In the lab, Sn3N4 (γ, spinel, Fd-3m) shows a bulk modulus of 149 GPa (equation of state). We ran PBE on beta-Sn3N4 in P63/m and found that its compression modulus is 107 GPa.
We ran vdW-DF-C09 on trigonal iron nickel oxide FeNi2O3 in P-3m1 ((10-10)-plane biaxial strain: +1.6%, cell clamped out of plane) (remark: not the ground state) and found that its theoretical VBM–CBM gap is 0.00 eV.
We ran PBE on a sheet of MoSSe and found that its unit cell dimension a is 3.251 Å, its average nearest-neighbor distance is 2.459 Å and its distance between the outermost atomic planes is 3.234 Å.
When PbHfO3 (perovskite, Pbam) is measured, the band gap is 3.4 eV (optical measurement). When cubic perovskite PbHfO3 is calculated with HSE06, the theoretical VBM–CBM gap is 3.51 eV.
We ran r2SCAN+rVV10 on AgFeH4 in Cmmm and found that its magnetic moment is 0.36 μB per atom.
When monoclinic Sc2BN3 in C2/m is calculated with PET-OMat-S (machine-learned potential), the V/N is 10.6 Å^3/atom.
In the lab, CrNiAs (P-62m) shows a net moment of 0.37 μB/atom (at 4.2 K, from magnetisation, by an Arrott plot, on a polycrystal). When CrNiAs in P-62m (+2.25% shear strain between [11-20] and [1-100]) is calculated with PBE, the magnetic moment is 0.94 μB per atom.
When orthorhombic Ga2AsSb in Pmc21 (uniaxial strain ε = +1% along [100]) is calculated with SevenNet-0+D3(BJ) (machine-learned potential), the V/N is 25.7 Å^3/atom.
We ran PBE on orthorhombic cobalt copper silicide CoCuSi2 in Pmc21 ((001) in-plane biaxial strain of +2.25%) and found that its average DOS within approximately ±0.2 eV of the Fermi level is 0.326 states/eV per atom.
We ran PBEsol on hexagonal magnesium zinc oxide MgZnO2 in P-6m2 and found that its static k value is 11.4.
We ran PBEsol on orthorhombic SnSiO4 in Cmmm ((010) in-plane biaxial strain of +0.5%) and found that its unit cell dimension a is 6.311 Å, its unit-cell parameter b is 6.429 Å, its cell parameter along the c axis is 2.972 Å, its calculated density is 5.806 g/cm3, its average nearest-neighbor distance is 1.848 Å and its shortest Sn nearest-neighbour distance is 2.031 Å.
We ran PW91 on a sheet of WMoS4 and found that its electron affinity χ is 5.53 eV.